{"formula": "Cd3SbI3", "sg": "Pm", "xc": "r²SCAN+rVV10", "magnetic moment [μB/atom]": 0.00}
{"formula": "AlAsO4 (aluminum orthoarsenate)", "sg": "I41md", "case": "compare: structure", "xc": "LDA against the same structure", "energy in LDA above the lower structure in its try's report [meV per atom]": -90}
{"formula": "InTaSe2", "sg": "P-6m2", "xc": "DFT (r2SCAN)", "magnetic moment [μB/atom]": 0.00}
{"formula": "ZnIBr3", "sg": "Fddd", "xc": "DD-RSH-CAM with spin-orbit coupling", "calculated band gap [eV]": 3.24}
{"formula": "Zr2SnB", "sg": "P63/mmc", "xc": "r²SCAN+rVV10", "density [g/cm³]": 6.73, "energy above competing phases [meV/atom]": 167, "cohesive energy [eV/atom]": 6.12, "states at Fermi level [per eV per atom]": 0.26}
{"formula": "CdCN2 (cadmium carbodiimide)", "sg": "P63/mmc", "xc": "DFT (r2SCAN)", "volume [Å³/atom]": 13.2, "experiment": "CdCN2 (R-3m): volume = 13.10 Å³/atom (diffraction)"}
{"formula": "Au2BiP2", "sg": "Cmcm", "xc": "DFT (r2SCAN)", "density [g/cm³]": 10.44, "energy above competing phases [meV/atom]": -6, "cohesive energy [eV/atom]": 3.31, "states at Fermi level [per eV per atom]": 0.36}
{"formula": "Li3Zn2SbO6", "sg": "C2/m", "case": "carriers: electrons", "xc": "PBEsol, with HSE06's band energies", "electron mobility from full matrix elements, along the best axis [cm²/(V s)]": 110, "weighted electron mobility, the mobility times the density-of-states mass to the power 3/2 [cm²/(V s)]": 28, "momentum relaxation time of electrons [fs]": 25, "size of the Seebeck coefficient with 10¹⁸ electrons per cm³, by that model [μV/K]": 330, "acoustic phonons' share of the electrons' resistance, to the nearest 5% [%]": 0.0, "electrons' density-of-states mass on HSE06's bands [mₑ]": 0.42}
{"formula": "K2ZnTe2", "sg": "Ibam", "xc": "Boltzmann equation in r²SCAN+rVV10", "mean lattice thermal conductivity at 300 K by the Boltzmann equation in r2SCAN [W/(m K)]": 1.11, "lattice thermal conductivity in its worst direction at 300 K by the Boltzmann equation in r2SCAN [W/(m K)]": 0.76, "share of the lattice thermal conductivity that is tunnelling between modes in r2SCAN with dispersion forces at 300 K [%]": 8, "mean width of the phonons, as a share of their frequency, in r2SCAN with dispersion forces at 300 K [%]": 3.2, "ratio of the best direction's lattice thermal conductivity to the worst's at 300 K by the Boltzmann equation in r2SCAN": 2.14}
{"formula": "Li7BiO6", "sg": "R3", "xc": "DFT (r2SCAN)", "formation energy [eV/atom]": -1.81}
{"formula": "LiBa2CuAs2", "sg": "Pmma", "xc": "DFT (r2SCAN)", "hole mass in the heaviest direction [mₑ]": 0.94, "density-of-states mass of the holes [mₑ]": 0.58, "holes' distance to the next band at their edge [eV]": 0.00, "holes' least distance to the next band, among the states near their edge [eV]": 0.00, "contrast between the electrons' and the holes' directions": 2.5, "mean mass of the heavier carrier [mₑ]": 0.46}
{"formula": "Na3In5Si8O24", "sg": "C2", "xc": "r²SCAN+rVV10", "magnetic moment [μB/atom]": 0.00}
{"formula": "LiTiIn2", "sg": "Cmmm", "xc": "DFT (r2SCAN)", "largest atomic moment [μB]": 0.71, "magnetisation [T]": 0.00, "size of the spin polarisation at Fermi level [%]": 0.0, "lead of parallel spins over the best other order [meV per magnetic atom]": -8}
{"formula": "CaCo2Ge2", "sg": "I4/mmm", "xc": "DFT (PBE)", "formation energy [eV/atom]": -0.47}
{"formula": "Sr3CaSb2O", "sg": "Immm", "xc": "a symmetry test for piezoelectricity", "size of the longitudinal piezoelectric coefficient d along c [pC/N]": 0.0, "largest coupling k² of a plate's longitudinal thickness vibration [%]": 0.0, "largest longitudinal piezoelectric strain coefficient d [pC/N]": 0.0, "largest longitudinal piezoelectric stress coefficient [C/m²]": 0.00, "largest longitudinal piezoelectric voltage coefficient g [mV m/N]": 0, "hydrostatic piezoelectric coefficient [pC/N]": 0.0}
{"formula": "Li2MgHfF8", "sg": "I-4", "case": "temperature: 300", "xc": "Boltzmann equation in PET-MAD, on a structure that the potential relaxed and DFT didn't", "share of the lattice thermal conductivity that is tunnelling between modes at 300 K by the Boltzmann equation in a learned potential [%]": 36, "share of the heat-carrying phonons' scattering that is by four-phonon collisions at 300 K by the Boltzmann equation in a learned potential [%]": 11, "free path beyond which half of the heat is carried at 300 K by the Boltzmann equation in a learned potential [nm]": 4.1}